First-principles data

Formula & Symmetry & Case & measured & Method & Remark & Result \\
\hline
O5 V2 & Cc & neutral hydrogen at an interstitial site (H_i), calculated in a cell of 28 atoms & - & DFT-r2SCAN & - & net spin moment of the cell 1 μB; largest spin moment on one atom 0.354 μB \\
SrMgAgAl2 & Imm2 & (010) surface, 9.0 Å film & - & DFT-HSE06 & - & work function 3.2 eV \\
Ga2 Rh1 Sr6 & P-62m & (10-10) surface, 7.6-Å-thick slab & - & r2SCAN+SOC & - & density of states within about 0.2 eV of the Fermi level 0.866 states/eV per atom \\
Zr2TaNbN4 & P3m1 & neutral Nb vacancy, 32-atom cell & - & DFT-PBEsol & - & density of states within about 0.4 eV of the Fermi level 0.329 states/eV per atom \\
Ca2GeS4 & P21 & - & - & evGW@r2SCAN & - & calculated widest gap near the Fermi level 4.647 eV; calculated gap between filled and empty levels 4.647 eV \\
YGaSe2 & R-3m & (11-20) surface, 10.1 Å film & - & WC & doubtful: it includes the strain energy of another functional's geometry & surface energy 0.8 J/m2 \\
W2Mo3S2Se8 & Cm & - & - & r2SCAN+D3(BJ)-ATM & - & volume 20 Å³/atom \\
eta-UO3 & - & - & UO3 (Pm-3m): volume = 17.82 Å³/atom (diffraction) & DFT-PBEsol & - & volume 13 Å³/atom \\
Ag1 B1 S2 & - & film, in (001) orientation,, around 9 Å in thickness, indices relative to the ordered structure's axes, outermost S exchanged for O & - & HSE12 & - & calculated smallest direct gap 3.397 eV \\
Sn5 Sr1 Te6 & C2/m & (010) surface, 20.2-Å-thick slab & - & DFT-r2SCAN & - & electron affinity 4.4 eV \\
Mo1 Ti3 & Imma & - & - & PET-OMAD-S (machine-learned potential) & - & lowest optical phonon at the zone centre (negative if imaginary) -55.96 cm⁻¹ \\
chalcopyrite AgAlSe2 & - & - & band gap = 2.55 eV (chalcopyrite) & BLYP & - & calculated widest gap near the Fermi level 1.274 eV; calculated gap between filled and empty levels 1.274 eV \\
Mo1 N4 Sc3 & P2/c & (010) surface, 12.4-Å-thick slab & - & HSE12 & - & calculated smallest direct gap 0.461 eV \\
Sc8Ta & I4/mmm & neutral Sc vacancy (next to 11 Sc and 1 Ta), 27-atom cell, Ta-rich & - & DFT-PBEsol & - & defect formation energy 1.8 eV \\
In12 Sc1 Sr3 & P4/mmm & neutral scandium antisite on the strontium site (ScSr) (site 2 of 2), relative to the pure elements, supercell of 32 atoms & - & PET-OMat-S (machine-learned potential) & - & defect formation energy 0.2 eV \\
EuCl2 & Pnma & neutral Cl vacancy (3-fold site), 24-atom cell & - & DD-r2SCANH & - & calculated widest gap near the Fermi level 1.993 eV; calculated gap between filled and empty levels 1.993 eV; net spin moment of the cell 57 μB; largest spin moment on one atom 6.988 μB \\
Y2ScNiCu2Al3 & Amm2 & Pd substituting for Cu, 1 in 8 & - & PET-OMAD-S (machine-learned potential) & - & substitution energy -1.3 eV \\
Hf3 S9 Te1 Zr2 & Cm & isolated sheet, 1-layer-thick film & - & r2SCAN+D3(BJ) & - & ionization energy 5.5 eV \\
La6GeSe5 & C2/m & (010) surface, 19.3 Å film & - & DFT-HSE06 & - & density of states within about 0.2 eV of the Fermi level 0.411 states/eV per atom \\
B2 RuSi & - & - & - & WC & - & density of states within about 0.4 eV of the Fermi level 0.149 states/eV per atom \\
Al2 Ga1 P3 & Cmc21 & - & - & SevenNet-l3i5 (machine-learned potential) & - & energy of formation -0.6 eV/atom \\
Ge1 Si5 V1 W2 & I4mm & (110) surface, 4.5-Å-thick slab & - & DFT (LDA) & - & work function 4.6 eV \\
Ga1 Pd1 Ru2 Sc4 & R-3m & (11-20) surface, 6.8-Å-thick slab & - & DFT-r2SCAN & - & surface energy 1.6 J/m2 \\
perovskite YGaO3 & Pnma & - & - & DFT-r2SCAN & - & energy of formation -3.0 eV/atom \\
Rh5 W3 & Amm2 & rhenium on the tungsten site (ReW) (site 1 of 3), 1 of 12 replaced & - & DFT-PBEsol & - & substitution energy 0.3 eV \\
Ag1 Pt4 Zn5 & P4/mmm & neutral zinc-site vacancy (VZn) (site 2 of 3), relative to the pure elements, supercell of 40 atoms & - & DFT-r2SCAN & - & defect formation energy 1.0 eV \\
O3 Se1 Sr1 & P21/m & (100) surface, 12.6-Å-thick slab & - & HSE12 & - & calculated band gap 5.6 eV \\
Co1 Ge1 V1 & Pnma & - & - & SOGGA & - & calculated band gap 0.0 eV \\
As4 Au3 Ba2 Cu1 & C222 & germanium on the arsenic site (GeAs) (site 3 of 3), 1 of 12 replaced & - & DFT-HSE06 & - & substitution energy 0.6 eV \\
Cu2 Pd1 Sc2 & P4/mbm & (101) surface, 12.3-Å-thick slab & - & r2SCAN+rVV10 & - & work function 3.3 eV \\
Al4 C1 N3 Zr8 & P-3m1 & fluorine on the nitrogen site (FN) (site 2 of 2), 1 of 9 replaced & - & DFT-HSE06 & - & substitution energy 1.3 eV \\
B4 Mn3 & Immm & - & a = 2.96, b = 3.032, c = 12.86 Å (diffraction, on the paper's own axes), density = 6.12 g/cm³ & DFT-r2SCAN & - & lattice constant a 2.942 Å; lattice constant b 3.005 Å; lattice constant c 12.87 Å; density 6.070 g/cm³; mean distance to the nearest neighbour 1.935 Å; shortest distance between two atoms 1.714 Å \\